Simulation summary

According to MACE-MPA-0 (machine-learned potential), orthorhombic LaScSe2O2 in Aea2, no. 41 has a volume per atom of 18.6 Å³ per atom.
At the rev-vdW-DF2 level, Cd3SSeTe in Imm2 shows a volume per atom of 30.2 Å³ per atom.
According to PET-MAD-S 1.6 (machine-learned potential), monoclinic Ag2SCl6 in C2/m, no. 12 has a volume per atom of 23.1 Å³ per atom.
According to MACE-MPA-0 (machine-learned potential), Ni2Sn in P4/nmm has a volume per atom of 14.7 Å³ per atom.
According to Tersoff (force field), tetragonal silicon carbide in P4_2/mnm, no. 136 has a volume per atom of 10.5 Å³ per atom. Measurements on SiC (R3m) find a volume of 10.33 Å³/atom (diffraction).
At the r2SCAN meta-GGA level, hexagonal Au2Sn3In in P-6m2, no. 187 shows a volume per atom of 24.5 Å³ per atom.
At the SevenNet-l3i5 (machine-learned potential) level, orthorhombic Fe4SbAs in Imma, no. 74 (remark: doubtful: it relaxed to a cell whose proportions differ from the given one's by over 8%) shows a volume per atom of 14.6 Å³ per atom.
At the GFN1-xTB (tight binding) level, GeSi3 in P3m1 (-1.2% biaxial strain in the (0001) plane) shows a volume per atom of 22.2 Å³ per atom.
At the PET-OMat-S (machine-learned potential) level, monoclinic MgZnCd5Te7 in Cm, no. 8 shows a volume per atom of 35.0 Å³ per atom.
At the r2SCAN meta-GGA level, rhombohedral Ba4N2HBr in R-3m, no. 166 (biaxially strained by -0.75% in the (0001) plane) shows a volume per atom of 26.4 Å³ per atom.
According to r2SCAN meta-GGA, Zr2Zn3Ga in Pmm2 has a volume per atom of 17.0 Å³ per atom.
According to HSE06 hybrid DFT, tetragonal KGaSe2 in I-42d, no. 122 has a volume per atom of 29.3 Å³ per atom.